Simulation summary

When wurtzite MgTe (space group P63mc) is calculated with a fit to the RPA's screening (on r²SCAN's bands), the inverse screening radius is 1.11 Å⁻¹.

We ran r²SCANh on kyawthuite (BiSbO4) (space group C2/c) and found that its ε<sub>∞</sub> is 4.67, its lowest zone-center optical phonon frequency is 60 cm⁻¹ and its highest zone-centre vibrational frequency including the LO shift is 800 cm⁻¹.

We ran r²SCAN+U on Ba1 Mo2 O12 P3 (space group R-3c) and found that its cell volume per atom is 14 Å^3/atom. As measured, it has a volume of 13.52 Å³/atom (diffraction).

When S1 Si1 (space group Pnma) is calculated with r²SCAN+D4, the calculated monolayer E<sub>g</sub>,dir − E<sub>g</sub> is 0.06 eV, the single-layer E<sub>vac</sub> − E<sub>VBM</sub> (E<sub>vac</sub> − E<sub>F</sub> for a metal) is 5.50 eV, the vacuum level offset ΔE<sub>vac</sub> between the two sides of an isolated layer is 0.00 eV, the calculated band gap increase from bulk to freestanding monolayer is 1.61 eV and the net sheet magnetisation of a free-standing layer is 0 μB per nm².

When B1 Cu2 Ga1 S4 (space group I-4) is calculated with HSE06, the formation energy is -0.6 eV atom⁻¹.

When Ge2 Mn1 Te4 (space group R-3m) is calculated with r2SCAN, the maximum magnetic moment on an individual atom is 3.93 μ_B, the magnetization is 0.00 T, the absolute DOS spin polarization at E<sub>F</sub> is 0.00 % and the energy gain of the FM state over the most stable alternative spin configuration is -6 meV per magnetic atom.

We ran r2SCAN on Sn1 Te4 Zr1 (space group Cmc2<sub>1</sub>) and found that its net magnetization is 0.0 Bohr magnetons per atom.

When ordered RhSn<sub>0.5</sub>Si<sub>0.5</sub> (space group Pmmn) is calculated with r²SCAN, for the best-conducting or the mean polarisation (remark: above a zero of ε1 at 0.94 eV that is too damped to count), the ħω_p of the lowest plasmon (most conductive polarisation or polarisation average) is 18.84 eV.